First-principles data

| Compound | Space group | Functional | Formation energy [eV per atom] | observed |
|---|---|---|---|---|
| TlVO2(SO4)·3H2O | P21 | r2SCAN | -1.43 | - |
| Bi1 O8 P2 Rb3 | P-3m1 | r2SCAN | -2.26 | - |
| Tl2Pt(CN)4 | P21/c | r2SCAN | 0.13 | - |
| C2 Ge1 P1 V4 | P-6m2 | r2SCAN | -0.66 | - |
| Sc6As2PS3 | C2/m | r2SCAN | -1.90 | - |
| Mo2 Nb1 Ta2 Ti4 | P-1 | r2SCAN | -0.04 | - |
| MnPd5Zn6 | Immm | r2SCAN | -0.51 | - |
| Au8 Mn2 Zn1 | C2/m | r2SCAN | -0.20 | - |
| Cd1 Cl6 Ir1 K1 | P312 | r²SCAN+rVV10 | -1.32 | - |
| ReB2-type manganese diboride | - | r2SCAN | -0.23 | MnB2 (P6/mmm): formation enthalpy = -63.3 kJ/mol, or -0.2187 eV/atom (298 K, solution calorimetry) |
| Al1 Fe1 Ru1 Si1 | F-43m | r2SCAN | -0.46 | - |
| Co3 Rh1 | Pmm2 | r2SCAN | 0.03 | - |
| Ca6 Ga5 | Immm | r2SCAN | -0.43 | - |
| Ag8 Bi3 Ca1 | P3m1 | r2SCAN | -0.07 | - |
| SrCo3Ge2 | P63/mmc | r2SCAN | -0.26 | - |
| Ag1 Sn1 Zr1 | P63mc | r2SCAN | -0.30 | - |
| As1 Ba6 Bi2 N1 | P21/c | r²SCAN+rVV10 | -1.10 | - |
| Co1 In1 N1 Ni2 | P4/mmm | r2SCAN | -0.07 | - |
| C13H18N2O | P21 | r²SCAN+rVV10 | -0.14 | - |
| In3 Pm2 Tb1 Te6 | C2/m | r²SCAN+rVV10 | -1.15 | - |
| B1 F7 Sn2 | Pnma | r²SCAN+rVV10 | -2.73 | - |
| Na2TlYBr6 | R3 | r²SCAN+rVV10 | -1.75 | - |
| Mg9 Ni4 Sc11 | Cmmm | r2SCAN | -0.19 | - |
| Ca2Ag2Ge | C2/m | r2SCAN | -0.38 | - |
| Ca1 Li2 S4 Th1 | P2/m | r2SCAN | -2.01 | - |
| C3 In3 Ti4 Y2 | C2/c | r2SCAN | -0.74 | - |
| GdS | Fm-3m | r2SCAN | -2.27 | formation enthalpy = -440 kJ/mol, or -2.28 eV/atom (298 K, solution calorimetry) |
| Ga1 In3 La2 | Fmmm | r2SCAN | -0.67 | - |
| Ag3Sc3HfTe8 | R-3m | r²SCAN+rVV10 | -0.88 | - |
| Ca2Ni3IrSn4 | P-4m2 | r2SCAN | -0.42 | - |
| Ca4 Pt4 Si3 | C2/c | r2SCAN | -1.09 | - |
| Ba2ThMg2Bi4 | C2/m | r²SCAN+rVV10 | -0.89 | - |